Calculated properties

ZnSnO2 [#99] / r²SCAN+rVV10 / calculated lowest direct bandgap: 2.179 eV
InBN2 [#160] / HSE06@PBE / calculated lowest direct bandgap: 1.899 eV
Ba6GeN2Te [P-6m2], +1% biaxial strain in the (0001) plane / HSE06@PBE / calculated lowest direct bandgap: 0.760 eV
calcium fluoride (CaF2) [#62], under 2.5 GPa / rSCAN / calculated lowest direct bandgap: 8.906 eV [expt.: CaF2 (Fm-3m) at ambient pressure: smallest direct gap 12.1 eV (far-UV reflectance)]
GeSi2N4 [#11], +2.4% strain applied along the [001] axis / r²SCAN+D3(BJ) / calculated lowest direct bandgap: 3.929 eV
aluminum thiophosphate (AlPS4) [#23] / LDA (VWN) / calculated lowest direct bandgap: 2.384 eV
Si6GeSn5 [#156], (0001) in-plane biaxial strain of -2% / DFT-HSE06 / calculated lowest direct bandgap: 0.250 eV
CdI2-type tin diselenide / GW (G0W0@PBE) / calculated lowest direct bandgap: 1.350 eV [expt.: smallest direct gap 1.62 eV (CdI2 type, single crystal, 300 K, forbidden direct transitions, optical absorption edge)]
SnGe3Si2N8 [Pm], +1.2% biaxial strain in the (001) plane / DFT-r2SCAN / calculated lowest direct bandgap: 2.751 eV
ordered In0.125Ga0.875N [#35] / HSE06@PBE / calculated lowest direct bandgap: 2.045 eV
ordered MoSe1.5Te0.5 [#44], (010) in-plane biaxial strain of +1.5% / DFT (LDA) / calculated lowest direct bandgap: 0.756 eV [expt.: MoSe1.5Te0.5 (alloy, P63/mmc): optical gap 1.42 eV (1 layer, photoluminescence peak)]
ordered Cs0.5K0.5F [#123] / GW (G0W0@PBE) / calculated lowest direct bandgap: 8.445 eV